CrAl$_{3}$Cd$_{2}$S$_{8}$ (space group R$\bar{3}$m, rhombohedral) by PET-OMat-S (machine-learned potential) -> cell volume per atom 20 Å^3/atom
ZrGe$_{2}$ (space group P2$_{1}$/m, monoclinic) by PW91 -> cell volume per atom 19 Å^3/atom; vs experiment: ZrGe2 (Cmcm): volume = 17.78 Å³/atom (diffraction)